Computed values

compound & symmetry & system & theory & remark & top optical phonon [cm⁻¹] & observed \\
\hline
Ba2SrO3 & Cmcm & at 3 GPa & PBEsol & without LO-TO splitting & 460 & - \\
Be1 Li2 Sn1 Te4 & I-4 & - & PBEsol & without LO-TO splitting & 450 & - \\
VNi2Ag & P4/mmm & - & PET-OMat-S (machine-learned potential) & without LO-TO splitting & 268 & - \\
Ag1 K3 O2 & Ibam & - & r2SCAN & without LO-TO splitting & 435 & - \\
S2 Se4 Sn2 Ti1 & P3m1 & - & r2SCAN+D3(BJ) & without LO-TO splitting & 336 & - \\
ordered Sc0.625Ga0.375N & Immm & - & PBEsol & without LO-TO splitting & 640 & - \\
Nb2Ni3Co & R-3m & - & PET-MAD-S 1.6 (machine-learned potential) & without LO-TO splitting & 371 & - \\
Br2 Cl4 Hf1 Na2 & I4/m & - & PET-OMAD-S (machine-learned potential) & without LO-TO splitting & 300 & - \\
C1 Ga1 Zr2 & P63/mmc & - & SevenNet-0 (machine-learned potential) & without LO-TO splitting & 494 & - \\
Rb2Au2HfS4 & C222 & - & HISS+SOC & without LO-TO splitting & 373 & - \\
BaCaIr2Ge6 & Amm2 & at 3 GPa & MACE-MPA-0 (machine-learned potential) & without LO-TO splitting & 247 & - \\
Ca1 Pb2 Sn1 Te4 & P2/m & - & optPBE-vdW & without LO-TO splitting & 161 & - \\
CoPt7 & I4/mmm & - & PBEsol & without LO-TO splitting & 206 & - \\
Fe2 Si1 & P-3m1 & biaxial ε_∥ = +0.5%, (0001) plane & PBEsol & without LO-TO splitting & 365 & - \\
anti-NiAs-type NbN & - & - & LDA & without LO-TO splitting & 679 & - \\
CaO2 & C2/c & +3% uniaxial strain along [010], other dimensions held & PBEsol & without LO-TO splitting & 880 & - \\
rocksaline MgMoN2 & - & under uniaxial strain of -1% in the [0001] direction & r2SCAN & without LO-TO splitting & 803 & - \\
Al1 La1 O8 Ta2 & P2/m & - & PBEsol & without LO-TO splitting & 813 & - \\
Al4 Co1 Ru2 & R-3m & - & PET-OMat-S (machine-learned potential) & without LO-TO splitting & 340 & - \\
Al1 Mg6 Pd2 & P-3m1 & - & PET-MAD-S 1.6 (machine-learned potential) & without LO-TO splitting & 336 & - \\
AsSeCl & P3m1 & at 4 GPa & LDA & without LO-TO splitting & 293 & - \\
Cs1 S4 Tl1 Y2 & P-6m2 & - & r2SCAN & without LO-TO splitting & 310 & - \\
Al2 As3 In2 P1 & C2/m & biaxially strained by +3.6% in the (001) plane, cell otherwise fixed & r2SCAN & without LO-TO splitting & 217 & - \\
RbTlCuAuI4 & C2 & +0.5% uniaxial strain along [100] & PBEsol & without LO-TO splitting & 250 & - \\
Al4 As5 B1 & R3m & - & GFN1-xTB (tight binding) & without LO-TO splitting & 570 & - \\
Cd1 Pb1 Se4 Sn2 & P2/m & - & MACE-MPA-0 (machine-learned potential) & without LO-TO splitting & 145 & - \\
delafossite CuInO2 & R-3m & under uniaxial strain of +1.5% in the [11-20] direction & HISS & without LO-TO splitting & 702 & unstrained CuInO2 (3-layer polytype, R-3m): highest zone-centre phonon = 678 cm⁻¹ (powder, Raman) \\
Fe1 Nb1 Ti2 V2 & C2/m & - & HSE12s & without LO-TO splitting & 393 & - \\
Al1 La3 Li3 Mg2 Y3 & Imm2 & - & PBEsol & without LO-TO splitting & 293 & - \\
CaCuN & P42/mmc & - & PBEsol & without LO-TO splitting & 746 & - \\
Ir1 Ru2 W1 & Cmcm & - & PBEsol & without LO-TO splitting & 248 & - \\
Ba2 La1 O6 Ru1 & R-3 & biaxial ε_∥ = -1.5%, (0001) plane & PBEsol & not the ground state; without LO-TO splitting & 746 & - \\